| formula | symmetry | method | remark | bulk elastic modulus [GPa] | measured |
|---|---|---|---|---|---|
| MgTiRhGa | F-43m, No. 216 | r2SCAN | - | 143 | - |
| MgCd2STe2 | Cm | r2SCAN | - | 45 | - |
| MnIrCoGe | F-43m, No. 216 | PBEsol | - | 235 | - |
| ZrTi<sub>2</sub>Pd | P4/mmm, No. 123 | EAM (force field) | doubtful: it relaxed to a cell whose proportions differ from the given one's by over 8% | 131 | - |
| VMoPtNi | Pmmm, No. 47 | PET-OMat-S (machine-learned potential) | - | 223 | - |
| LuLaN<sub>2</sub> | R-3m, No. 166 | SevenNet-l3i5 (machine-learned potential) | - | 142 | - |
| Ti2VCN2 | Imm2 | PET-OMAD-S (machine-learned potential) | - | 273 | - |
| Mg<sub>2</sub>Sc<sub>2</sub>Au<sub>3</sub>Zn | P-4m2, No. 115 | PET-OMat-S (machine-learned potential) | - | 89 | - |
| Li<sub>2</sub>Ca<sub>2</sub>Br<sub>5</sub>Cl | P1, No. 1 | HSE06 | - | 21 | - |
| BeZnS2 | P-4m2 | PET-MAD-S 1.6 (machine-learned potential) | - | 83 | - |
| CaSb<sub>2</sub>HfO<sub>6</sub> | R3, No. 146 | PBEsol | - | 34 | - |
| Al6N3PAs2 | P31m | PET-OMAD-S (machine-learned potential) | - | 107 | - |
| NiAg<sub>3</sub> | Pmmm, No. 47 | HSE06 | - | 106 | - |
| Sc<sub>2</sub>HfP<sub>2</sub> | Immm, No. 71 | HSE06 | - | 90 | - |
| LaYMn<sub>2</sub>Ru<sub>2</sub>P<sub>4</sub> | C222, No. 21 | HSE06 | - | 138 | - |
| copper indium ditelluride | Pmn2<sub>1</sub>, No. 31 | PBEsol | - | 49 | CuInTe2 (I-42d): bulk modulus 36 GPa |
| Cs<sub>2</sub>CdGeS<sub>4</sub> | I-4, No. 82 | MACE-MPA-0 (machine-learned potential) | - | 23 | - |
| NaAuP2 | Cm | MACE-MPA-0 (machine-learned potential) | - | 38 | - |
| Pb<sub>2</sub>SiGe<sub>2</sub>C | P3m1, No. 156 | LDA | - | 69 | - |
| Hg<sub>2</sub>Cd<sub>4</sub>S<sub>3</sub>Se<sub>3</sub> | P3m1, No. 156 | Stillinger-Weber (force field) | - | 59 | - |
| Sc<sub>3</sub>Pt<sub>2</sub>In | P4/mmm, No. 123 | HSE06 | - | 103 | - |
| Bi<sub>4</sub>TeSO<sub>12</sub> | C222, No. 21 | MACE-MPA-0+D3(BJ) (machine-learned potential) | doubtful: the cell is unstable against strain in DFT | 130 | - |
| Mg<sub>2</sub>Zn<sub>3</sub>CdS<sub>2</sub>Se<sub>4</sub> | P1, No. 1 | PBEsol | - | 60 | - |
| FeGa<sub>2</sub> | Fm-3m, No. 225 | r2SCAN | not the ground state; doubtful | 128 | - |
| Cu3Sc2InO6 | C2/m | PBEsol | doubtful: it relaxed to a cell whose proportions differ from the given one's by over 8% | 142 | - |
| Sb3GaSe3STe2 | Cm | r2SCAN+D3(BJ) | - | 27 | - |
| Al<sub>5</sub>P<sub>2</sub>AsN<sub>2</sub> | I-4m2, No. 119 | PBEsol | - | 115 | - |
| V2WB6 | R-3m | PBEsol | - | 316 | - |
| InAl<sub>2</sub>Se<sub>3</sub> | C2/m, No. 12 | HSE06+D3(BJ) | - | 31 | - |
| MgPd<sub>2</sub>Ga | P6<sub>3</sub>/mmc, No. 194 | MACE-MPA-0 (machine-learned potential) | - | 89 | - |
| RbLiCdS<sub>2</sub> | I-4m2, No. 119 | PBEsol | - | 27 | - |
| SrPbCdO<sub>2</sub>ICl | Cm, No. 8 | MACE-MPA-0 (machine-learned potential) | - | 30 | - |